Simulation summary

Within r²SCAN, Hf4Mo4Re3Cu (P3m1) is found to have a net spin moment of 0.00 Bohr magnetons per atom. trigonal Ti2Au3N (P-3m1, no. 164) was studied in r²SCAN, where its mass density equals 13.03 g cm⁻³, its cohesive energy per atom equals 4.93 eV per atom and its total density of states (TDOS) at EF equals 0.47 per eV per atom. Within r2SCANh, triclinic K7SmIrTa7O24 (P1, no. 1) (remark: 4f levels left out) is found to have a theoretical Eg of 2.01 eV. Within r²SCAN, monoclinic sodium silicide (C2/c, no. 15) is found to have a volume of 23.4 A^3/atom. Measurements on it find a volume of 24.23 Å³/atom (293 K, diffraction). tetragonal TiMnIrAl (I-4m2, no. 119) was studied in r²SCAN, where its volume equals 14.4 A^3/atom. Within r²SCAN, cubic Mn3FeOs4 (Im-3m, no. 229) is found to have a heat of formation of 0.00 eV per atom. Within HSE06, cubic Bi2CdS4 (Fd-3m, no. 227) is found to have a theoretical smallest direct band-gap energy Eg,dir of 2.50 eV. Within r2SCAN+rVV10, wurtzite beryllium oxide is found to have a net spin moment of 0.00 Bohr magnetons per atom. Within r²SCAN, tetragonal PtAg3 (I4/mmm, no. 139) (remark: with spin-orbit coupling) is found to have a formation energy ΔEcp relative to the most competing phases of 43 meV atom⁻¹. tetragonal MgCdSiS4 (I-4, no. 82) was studied in r2SCAN+rVV10, where its bulk modulus equals 41 GPa. Within r²SCAN, trigonal Zr4Fe6CoAl (P-3m1, no. 164) is found to have a mean energy for a set of vacant lattice sites of 2.69 eV. Within r²SCAN, LaTa7O19 (P-6c2) is found to have a heat of formation of -3.21 eV per atom.